Simulation summary

Nb [Im-3m], no spin
functional: r2SCAN
average volume per atom: 18.0 Å^3/atom
measured: Nb (Im-3m): volume = 18.56 Å³/atom (diffraction)

BeAl4GeN6 [P21]
functional: HSEsol
calculated band gap E_g: 5.33 eV

Li2Cu2SiTe3Se [Pmn21]
functional: HSE06
calculated band gap E_g: 1.63 eV

Cu16Hg8Si7PoTe32 [Cm]
functional: HSEsol
magnetization M: 0.00 μB per atom

V3Ru2Au2 [I4/mmm], (001) surface
functional: r2SCAN
surface energy γ: 0.91 J m⁻²

Nb2CoAl3 [P63/mmc]
functional: r2SCAN
ΔH_f: -0.47 eV/atom

Mg2SeS [Pnma]
functional: r2SCAN
ΔH_f: -1.52 eV/atom

TlAlS2 [C2/c]
functional: r2SCAN+rVV10
D_calc: 5.00 g/cm3
decomposition energy (negative if stable): -54 meV per atom
atomization energy per atom: 4.11 eV/atom

FeCr(PO4)2 [C2/m], (11-2) surface
functional: PET-MAD, on structures that it relaxed and DFT didn't
remark: on (11−2), O next to Cr, H to O
dissociative adsorption barrier of gas-phase H2O (MLIP, on MLIP-relaxed structures): 0.37 eV
dissociation barrier of adsorbed H2O (MLIP, on MLIP-relaxed structures): 1.44 eV
H2O dissociation TS energy from a machine-learning potential on structures it optimized: 0.37 eV
dissociative adsorption energy of H2O with fragments on neighboring sites, relaxed and evaluated with a machine-learned potential: 0.35 eV

Sn(SO4)2 [P-3]
functional: HSE06
calculated band gap E_g: 5.52 eV

CoTeSe [Pca21]
functional: r2SCAN
ΔH_f: -0.22 eV/atom

Mg8Rh3IrCu12 [R-3m]
functional: RPBE
remark: +2.32 eV and +2.83 eV on other faces
RPBE-calculated carbon adsorption energy ΔE_C*: 2.52 eV

Bi2MgO5 [Pbca]
functional: HSE06
calculated minimum direct energy gap: 1.68 eV
calculated band-gap energy (incl. SOC): 1.67 eV

SrMgPI [P3m1]
functional: r2SCAN
B_0: 39 GPa

Ag21Cu3Si7BO32 [R3]
functional: r2SCAN
magnetization M: 0.14 μB per atom

MnScN [P4/nmm], V_{N}^× defect, N-rich regime
functional: r2SCAN
formation energy E_f: 4.17 eV

KNaLiBiO4 [P2/c]
functional: r2SCAN+rVV10
ΔH_f: -1.59 eV/atom

CsTa5W2Si14N28 [Pm]
functional: r2SCAN
average volume per atom: 13.6 Å^3/atom

MgCu4Sn-type LuMgNi4
functional: r2SCAN
B_0: 143 GPa

LiCuO2 [P-1], no spin
functional: r2SCAN+U+rVV10
ΔH_f: -1.22 eV/atom

TaMn2Al5 [I4/mmm]
functional: r2SCAN
average volume per atom: 14.5 Å^3/atom

TaRh6Zn5 [Cmmm]
functional: r2SCAN
calculated band gap E_g: 0.00 eV

Ba6Sr7Hg(O2)14 [P-1]
functional: r2SCAN
ΔH_f: -1.91 eV/atom

W3Te3Se2S [Pnnm]
functional: r2SCAN+rVV10
shear modulus: 33 GPa
Young modulus: 79 GPa

Ba2PbCeO6 [P21/c], (112) facet
functional: r2SCAN
surface energy γ: 0.93 J m⁻²

Pd5GeTe2 [I4/mmm]
functional: r2SCAN
ΔH_f: -0.37 eV/atom

PtGe2Te2I2Cl2 [P-3m1]
functional: HSE06
calculated minimum direct energy gap: 1.19 eV
calculated band-gap energy (incl. SOC): 0.72 eV

YZr4O9 [P1], (110) facet
functional: r2SCAN+rVV10
surface energy γ: 1.39 J m⁻²

Li2C6(CO3) [P-3c1]
functional: r2SCAN+rVV10
magnetization M: 0.00 μB per atom

Cs2MgSiTe4 [I-42m]
functional: r2SCAN+rVV10
D_calc: 4.62 g/cm3
decomposition energy (negative if stable): 23 meV per atom
atomization energy per atom: 3.18 eV/atom

Ti9Pb2C6 [P-31m], He_{i} defect
functional: r2SCAN
change in the cell's net magnetic moment due to a single helium interstitial: 0.00 μ_B

Sc2MoSi2 [P4/mbm]
functional: PBEsol
D_calc: 4.81 g/cm3
decomposition energy (negative if stable): 66 meV per atom
DOS at the Fermi level: 0.60 per eV per atom